With LAK, we obtain for MgRhZr2 in P4mm ([110] axis strained uniaxially by +1%) an electronic density of states near the Fermi level (within about 0.2 eV) of 0.440 states/eV per atom and a mean Fermi velocity ⟨vF⟩ of 4.286 10⁵ m/s.
With HSE06, we obtain for Cr8HfTa3 in P-4m2 an electronic density of states near the Fermi level (within about 0.4 eV) of 0.485 states/eV per atom, a polycrystalline shear modulus in the Voigt-Reuss-Hill approximation of 82.70 GPa, a Hill Young's modulus EH of 224.3 GPa, a C11 of 382.7 GPa, a C12 of 172.7 GPa and a C13 of 223.2 GPa.
With LDA, we obtain for C4Nb2TaV in Pmmm (remark: doubtful: it includes the strain energy of another functional's geometry) a formation energy from the elements of -0.6 eV atom⁻¹.
Calculations on TeZn in P3m1 with RS-DDH yield a theoretical E_gap of 2.1 eV. In experiments on TeZn (F-43m), the band gap is 2.39 eV (2 K).